nickel boride (Ni2B) (space group I4/mcm, #140) was studied in rSCAN, where its mean density of states in a window of roughly ±0.4 eV centred on E_F equals 0.561 states/eV per atom.
Al2SbBi (space group P4mm, #99) was studied in PBE+D3(BJ), where its mean density of states in a window of roughly ±0.4 eV centred on E_F equals 0.226 states/eV per atom.
Within AM05, a V_W^0 center in tungsten ruthenium oxide (WRuO4) (space group P-421m, #113) (24-atom supercell) is found to have a mean density of states in a window of roughly ±0.4 eV centred on E_F of 0.337 states/eV per atom.
Within AM05, AlFe2B2 MAB phase is found to have a mean density of states in a window of roughly ±0.4 eV centred on E_F of 0.533 states/eV per atom, a spin polarization near the Fermi level of -8.57 % and a highest spin magnetic moment among all atomic sites of 1.179 μ_B. As measured, AlFe2B2 (Cmmm) has an ordered moment of 1.4 μB (orthorhombic AlFe2B2 type, for Fe, neutron powder diffraction).